[PBEsol+U] Ba₂UMnS₆ (Fm3̄m, #225), ε_[110] = +1.5%, uniaxial: net magnetization = 0.5 μ_B/atom
[BEEF-vdW] FeNiSb (P6̄2m, #189) (remark: not the ground state): net magnetization = 0.8 μ_B/atom [lab value: FeNiSb (C1_b half-Heusler, F-43m): saturation moment per atom = 0.787 μB]
[DFT-r2SCAN] Mo3Co4Sn2 (P-3m1), +3.38% shear strain between [1-100] and [0001]: net magnetization = 0.8 μ_B/atom
[DFT-PBEsol] MnCo₄Ga₃ (Pmmm, #47), +1.6% (100) biaxial strain: net magnetization = 0.6 μ_B/atom
[DFT-r2SCAN] Fe₄Ni₂GaGe (P4̄m2, #115): net magnetization = 1.4 μ_B/atom
[DFT-PBEsol] WNi₄Al (F4̄3m, #216), fixed WMn₄Al cell (remark: doubtful): net magnetization = 0.1 μ_B/atom
[vdW-DF-cx] MnAuZn₆ (P4/mmm, #123), FM: net magnetization = 0.4 μ_B/atom
[DFT-HSE06] AgMnPO₅ (P1̄, #2): net magnetization = 0.0 μ_B/atom
[DFT-r2SCAN] Na₄Mn₃ZnF₁₂ (Im3̄m, #229): net magnetization = 0.2 μ_B/atom
[DFT-HSE06] EuLiTeF (P4/nmm, #129): net magnetization = 1.8 μ_B/atom
[DFT-PBEsol] TiV₁₅ (Pm3̄m, #221), fixed TiNb₁₅ cell (remark: doubtful): net magnetization = 0.0 μ_B/atom
[HSE03] RaSrCaFeS₆ (F4̄3m, #216), FM: net magnetization = 0.3 μ_B/atom
[DFT-PBEsol] MnW₅ (Cmmm, #65), FM: net magnetization = 0.2 μ_B/atom
[PBEsol+SOC] PrNiGe (P63/mmc): net magnetization = 0.5 μ_B/atom
[DFT (LDA)] cubic perovskite BaFeO₃, ε_[111] = -1.2%, uniaxial: net magnetization = 0.7 μ_B/atom [lab value: unstrained BaFeO3 (cubic perovskite, Pm-3m): saturation moment per atom = 0.7 μB (powder, in a saturating field, magnetisation)]
[HSE12s] Ni₅Ag₃ (Cmmm, #65) (remark: doubtful: it relaxed to a cell whose proportions differ from the given one's by over 8%): net magnetization = 0.7 μ_B/atom
[vdW-DF] Ca₄Co₃Ir₃Pb₂ (R3̄m, #166), +3% biaxial (0001) strain at constant perpendicular cell length: net magnetization = 0.3 μ_B/atom
[DFT-PBEsol] Mn2IrRh2PtAl2 (P-4m2): net magnetization = 1.1 μ_B/atom
[DFT (LDA)] CrTaNbN3 (P3m1): net magnetization = 0.3 μ_B/atom
[r²SCAN+SOC] NiAgIr6 (P4/mmm): net magnetization = 0.5 μ_B/atom
[LDA+SOC] Cr₄MgGa (P4/nmm, #129) (remark: not the ground state): net magnetization = 0.0 μ_B/atom
[DFT-r2SCAN] HfFe₂O (Cmmm, #65), uud spin arrangement: net magnetization = 0.4 μ_B/atom
[TASK] Sr₂CrTaO₆ (P4/mbm, #127), collinear AFM, moments changing sign from one (100) plane to the next: net magnetization = 0.0 μ_B/atom
[DFT-r2SCAN] FeCo₃Ag (Cmcm, #63), fixed FePd₃Ag cell: net magnetization = 1.7 μ_B/atom